Q: What does HSE06 give for the (101) Pd<sub>2</sub>AgCu<sub>3</sub> surface in P4/mmm, #123 (11.4 Å thick layer)?
A: The work function Φ is 4.45 eV.

Task: estimate the optB88-vdW result for the (11-20) surface of BaIrO3 in P63mc (11.4 Å film) (remark: doubtful).
Answer: work function Φ 3.95 eV

Q: What does PBEsol+SOC give for the (100) surface of Y2ScAu in Imm2 (7.1 Å film)?
A: The work function Φ is 3.19 eV.

Q: What does HSE06 give for the (101) surface of YSc4Pd5 in P4/mmm (13.0 Å film)?
A: The work function Φ is 3.58 eV.

Q: What does PBEsol give for the (100) Pd<sub>5</sub>Au surface in C2/m, #12 (4.5 Å thick layer)?
A: The work function Φ is 5.46 eV.

Task: estimate the HSE06 result for the (100) ScRu<sub>4</sub>Sn<sub>6</sub> surface in I-42m, #121 (10.2 Å thick layer).
Answer: work function Φ 4.28 eV

Q: What does r2SCAN+SOC give for the (10-10) TiRuP surface in P-62m, #189 (10.7 Å thick layer)?
A: The work function Φ is 3.88 eV.

Task: estimate the PBEsol result for the (110) Ir<sub>3</sub>Co<sub>4</sub>Pt surface in P4mm, #99 (9.3 Å thick layer).
Answer: work function Φ 5.34 eV

Q: What does r²SCAN give for the (001) BaIrIn<sub>2</sub> surface in Cmcm, #63 (4.0 Å thick layer)?
A: The work function Φ is 3.37 eV.

Task: estimate the PBEsol result for the (110) tin surface in Pa-3, #205 (4.2 Å thick layer) (remark: doubtful: the cells may differ in a second way, such as a distortion that only some of them made, so their differences needn't come from the stated change).
Answer: work function Φ 4.57 eV
In the lab, Sn (I41/amd) shows a work function of 4.42 eV.

Task: estimate the LDA result for the (010) Ba<sub>2</sub>CuZn surface in Amm2, #38 (14.0 Å thick layer).
Answer: work function Φ 1.42 eV

Q: What does HSEsol give for the (110) surface of Ag4CuAl3 in P2/m (9.8 Å film)?
A: The work function Φ is 4.61 eV.

Task: estimate the HSE06 result for the (0001) surface of Fe2Ga3 in P-3m1 (14.6 Å film).
Answer: work function Φ 4.67 eV

Q: What does r²SCAN give for the (010) YbPtGe surface in Pnma, #62 (8.7 Å thick layer)?
A: The work function Φ is 3.92 eV.

Task: estimate the r²SCAN result for the (010) HfTi<sub>2</sub>VO<sub>8</sub> surface in Immm, #71 (9.8 Å thick layer).
Answer: work function Φ 5.28 eV

Task: estimate the HSE06 result for the (110) MoPt<sub>5</sub>Cu<sub>4</sub> surface in P4/mmm, #123 (5.8 Å thick layer).
Answer: work function Φ 5.09 eV